[PET-OMAD-S (machine-learned potential)] ordered Sn0.25Si0.5Ge0.25 (Fmm2): volume = 25.3 Å³ per atom
[vdW-DF2] wurtzite zinc(II) sulfide: volume = 22.2 Å³ per atom; vs experiment: volume = 19.81 Å³/atom (diffraction)
[r2SCAN] HfTiSi2 (Pmn21), (100) surface, 7.4 Å film: work function = 3.76 eV
[PBEsol] Sc3Al2N5 (C2/m), Y substituting for Sc (site 2 of 2), 1 in 9: lattice constant a = 10.16 Å, lattice constant b = 3.065 Å, lattice constant c = 7.546 Å, mean distance from the doped site to its 6 nearest neighbours = 2.286 Å, change in volume per atom = 2.186 %